crystal, space group, system, theory, remark, result, measured
ordered Ge0.375Si0.625, P-4m2, -, hybrid DFT (HSE06), -, calculated maximum bandgap in the neighbourhood of the Fermi energy 1.045 eV; calculated highest occupied to lowest unoccupied eigenvalue gap 1.045 eV, -
UNi4Zn, F-43m, "lithium replacing zinc (Li_{Zn}), 1 in 4", HISS, -, mean density of states in a window of roughly ±0.4 eV centred on EF 0.643 states/eV per atom, -
PtAg3, Pm-3m, "lutetium replacing platinum (Lu_{Pt}), 1 in 8", DFT (r2SCAN), doubtful, substitution energy E_sub -0.5 eV, -
GeS2, I-42d, "gold replacing germanium (Au_{Ge}), 1 in 10", MS2, doubtful: it includes the strain energy of another functional's geometry, substitution energy E_sub 3.4 eV, -
TiRu2NiSi2, P4mm, -, BEEF-vdW, -, mean density of states in a window of roughly ±0.4 eV centred on EF 0.666 states/eV per atom, -
(100)-oriented Cs2NiCl5 surface, I4mm, 14.4 Å film, DFT (r2SCAN), -, magnetization M 0.1 μ_B/atom, -
Pd2AuSn4, R-3m, "(10-11) surface, 3.7 Å film", DFT (r2SCAN), -, mean density of states in a window of roughly ±0.2 eV centred on EF 0.656 states/eV per atom, -
SrCrNiP2, I-4m2, "(100) surface, 3.8 Å film", DFT (LDA), -, mean density of states in a window of roughly ±0.2 eV centred on EF 0.547 states/eV per atom; spin polarisation in the vicinity of the Fermi level 57.58 %; largest single-site spin moment (m_max) 2.508 μ_B, -
(10-11)-oriented Sc3Zr2N4 surface, R-3m, 11.0 Å film, vdW-DF3-opt2, doubtful: it includes the strain energy of another functional's geometry, γ_surf 2.8 J/m^2, -
(010)-oriented Ga2AlB2P5 surface, Cm, 5.3 Å film, PET-OMAD-S+D3(BJ) (machine-learned potential), -, γ_surf 1.4 J/m^2, -
Mg2HfGa5, I4/mmm, "(100) surface, 4.0 Å film", DFT-PBEsol, -, mean density of states in a window of roughly ±0.2 eV centred on EF 0.654 states/eV per atom, -
Nb2W3Mo2, R-3m, "neutral tungsten-site vacancy (V_{W}) (next to 6 Mo and 2 W), 28-atom cell, from the pure elements", DFT (r2SCAN), -, defect formation energy 4.9 eV, -
ε-dititanium nitride, -, "potassium substitutional on titanium, substitution level 1/16", DFT-PBEsol, -, mean density of states in a window of roughly ±0.4 eV centred on EF 0.624 states/eV per atom, -
(100)-oriented ordered AlP0.5As0.5 surface, Pca21, 10.2 Å film, DFT-PBEsol, -, VBM depth below vacuum 5.6 eV, -
A15 V3Pt, Pm-3n, -, hybrid DFT (HSE06), -, atomic volume 14 A^3/atom, volume 13.95 Å³/atom (diffraction)
CaFe2Si2, I4/mmm, "Al substituting for Si, 1 in 10", r2SCAN+rVV10, -, substitution energy E_sub 1.0 eV, -
(100)-oriented β-ZrSi surface, -, 5.6 Å film, r2SCAN+D3(BJ)-ATM, -, work function Φ 3.9 eV, -
(001)-oriented Nb6Mo5Al surface, Immm, 6.8 Å film, DFT (r2SCAN), -, nearest-neighbor distance averaged over all atoms 2.722 Å; film thickness (nucleus to nucleus) 4.537 Å; shortest interatomic distance 2.656 Å, -
(001)-oriented Cs2BaI4 surface, C2/m, 9.3 Å film, DFT (LDA), doubtful: it includes the strain energy of another functional's geometry, γ_surf 0.1 J/m^2, -
FeBi2HfO6, P21/c, "(010) surface, 6.0 Å film", r2SCAN+rVV10, -, calculated band gap Eg 0.6 eV, -
Ba3ZnNi2O6, C2, -, DFT (r2SCAN), -, atomic volume 17 A^3/atom, -
Sr4Ag, Fdd2, "(010) surface, 11.3 Å film", hybrid DFT (HSE06), doubtful: it includes the strain energy of another functional's geometry, γ_surf 0.4 J/m^2, -
Hg2Zn4S2TeSe3, Cm, -, DFT (r2SCAN), doubtful: it includes the strain energy of another functional's geometry, formation energy from the elements -0.6 eV/atom, -
Ti6Ga2N, P4/mmm, "mercury replacing gallium (Hg_{Ga}), 1 in 8", r2SCAN+SOC, -, substitution energy E_sub 0.4 eV, -
Zr2FeIn, -, "(110)-oriented slab, about 9 Å thick (on the ordered crystal's own axes)", DFT-PBEsol, -, mean density of states in a window of roughly ±0.2 eV centred on EF 0.715 states/eV per atom; largest single-site spin moment (m_max) 0.000 μ_B, -
Sr2AlNbO6, Fm-3m, "barium replacing strontium (Ba_{Sr}), 1 in 8", DSH, -, calculated maximum bandgap in the neighbourhood of the Fermi energy 5.796 eV; calculated highest occupied to lowest unoccupied eigenvalue gap 5.796 eV, -
MgCu2SiSSe3, Cm, "(010) surface, 11.9 Å film", DFT (r2SCAN), -, electron affinity (EA) 3.7 eV, -
Ti2Pd9Ge, P4/mmm, "Li substituting for Pd (site 3 of 4), 1 in 36", HISS, -, mean density of states in a window of roughly ±0.4 eV centred on EF 0.225 states/eV per atom, -
Fe3Co2Pt, P-3m1, "(10-10) surface, 7.0 Å film", DFT-PBEsol, -, mean density of states in a window of roughly ±0.2 eV centred on EF 0.820 states/eV per atom; spin polarisation in the vicinity of the Fermi level -61.36 %, -
(11-20)-oriented ordered Ga0.75Al0.25N surface, R3m, 6.3 Å film, DFT-PBEsol, -, VBM depth below vacuum 5.8 eV, -
MnPdS2, R-3m, -, vdW-DF2, doubtful: it includes the strain energy of another functional's geometry, formation energy from the elements -0.6 eV/atom, -
Ta2RuSi2, C2/m, "neutral tantalum-site vacancy (V_{Ta}), 30-atom cell", optB86b-vdW, -, calculated highest occupied to lowest unoccupied eigenvalue gap 0.000 eV, -